{"compound": "Ba2V2Se2OF2", "space_group": "I4/mmm", "system": "-1.5% uniaxial strain along [100]", "method": "PBEsol", "remark": "not the ground state; doubtful", "average volume per atom [Å3/atom]": 18}
{"compound": "La2Ti2GeO9", "space_group": "C2/m", "method": "r2SCAN", "average volume per atom [Å3/atom]": 13}
{"compound": "Hf4S3Se2Te3", "space_group": "P3m1", "method": "rVV10", "average volume per atom [Å3/atom]": 26}
{"compound": "TiPtS3Te", "space_group": "P3m1", "method": "HSE06+D3(BJ)", "lowest optical-branch frequency at the BZ center (negative for an imaginary mode) [1/cm]": 43.71}
{"compound": "B3P2Sb", "space_group": "P3m1", "system": "+1.5% biaxial strain in the (0001) plane", "method": "AM05", "total energy per atom referenced to zero strain [meV atom⁻¹]": 6.460, "average in-plane normal stress (+ tensile, − compressive) [GPa]": 5.009}
{"compound": "YCuSnSe2S", "space_group": "Cc", "system": "-1.2% biaxial strain in the (100) plane", "method": "SevenNet-l3i5 (machine-learned potential)", "total energy per atom referenced to zero strain [meV atom⁻¹]": 1.754, "average in-plane normal stress (+ tensile, − compressive) [GPa]": -0.987}
{"compound": "CaMg2Cd2", "space_group": "I4/mmm", "system": "on the lattice of CaMg2Zn2", "method": "PBEsol", "density of states N(E) averaged over approximately EF ± 0.2 eV [states/eV per atom]": 0.513}
{"compound": "CsMgCuSe2", "space_group": "Cmme", "method": "MACE-MPA-0 (machine-learned potential)", "E_form [eV/atom]": -1.0}
{"compound": "Pb4Mg2S3Se3", "space_group": "C2/m", "method": "r2SCAN", "remark": "without LO-TO splitting", "highest optical phonon frequency at Γ [1/cm]": 238}
{"compound": "t-lanthanum niobate", "method": "PBEsol", "average volume per atom [Å3/atom]": 14, "experiment": "LaNbO4 (C2/c): volume = 13.95 Å³/atom (diffraction)"}
{"compound": "TiMo4Al3", "space_group": "I4/mmm", "method": "EAM (force field)", "remark": "doubtful: the cell is unstable against strain in DFT", "bulk elastic modulus [GPa]": 99}
{"compound": "Cs3VO2S2", "space_group": "Imm2", "method": "PET-OMat-S (machine-learned potential)", "bulk elastic modulus [GPa]": 11}
{"compound": "SrPb5Te6", "space_group": "C2/m", "system": "on the lattice of SrCa5Te6", "method": "HSE06", "remark": "without LO-TO splitting", "highest optical phonon frequency at Γ [1/cm]": 137}
{"compound": "silver phosphide", "space_group": "Pmmn", "method": "HSE06", "remark": "without LO-TO splitting", "highest optical phonon frequency at Γ [1/cm]": 196}
{"compound": "Ca2Li2SeTeF2", "space_group": "P4mm", "method": "HSE06", "theoretical VBM–CBM gap [eV]": 2.8}
{"compound": "BaCoRhGe2", "space_group": "I-4m2", "method": "PBEsol", "density of states N(E) averaged over approximately EF ± 0.2 eV [states/eV per atom]": 0.338, "GH [GPa]": 43.39, "Hill Young's modulus EH [GPa]": 108.6, "c11 [GPa]": 149.2, "c12 [GPa]": 64.67, "c13 [GPa]": 53.69}
{"compound": "molybdenum mononitride", "space_group": "R3m", "method": "r2SCAN", "density of states N(E) averaged over approximately EF ± 0.2 eV [states/eV per atom]": 0.370, "Fermi velocity averaged over the Fermi surface [10⁵ m/s]": 6.633, "polarization-averaged intraband plasma energy [eV]": 6.739, "ωp (basal plane) [eV]": 8.049, "bare c-axis plasma frequency ωp,c [eV]": 2.578, "orientation-averaged ρλ product [10⁻¹⁶ Ω m²]": 7.786}
{"compound": "LaLiBi2", "space_group": "P4/nmm", "method": "PBEsol", "E_form [eV/atom]": -0.8}
{"compound": "In5GaAs2Sb4", "space_group": "C2", "system": "+4.5% biaxial strain in the (001) plane, other dimensions held", "method": "r2SCAN", "remark": "without LO-TO splitting", "highest optical phonon frequency at Γ [1/cm]": 188}
{"compound": "HfSn3S3Se5", "space_group": "P3m1", "method": "rVV10", "E_form [eV/atom]": -0.6}
{"compound": "SrCaAl2", "space_group": "Amm2", "method": "mBEEF", "remark": "doubtful: it relaxed to a cell whose proportions differ from the given one's by over 8%", "average volume per atom [Å3/atom]": 31}
{"compound": "HfTaNbSi6", "space_group": "P2", "method": "r2SCAN", "electron-phonon resistivity at 300 K [μΩ·cm]": 16}
{"compound": "Cd3HgSe4", "space_group": "R3m", "method": "r²SCAN+rVV10", "average volume per atom [Å3/atom]": 29}
{"compound": "Sc4PSe3", "space_group": "Pm-3m", "system": "-1% biaxial strain in the (111) plane", "method": "WC", "average volume per atom [Å3/atom]": 19}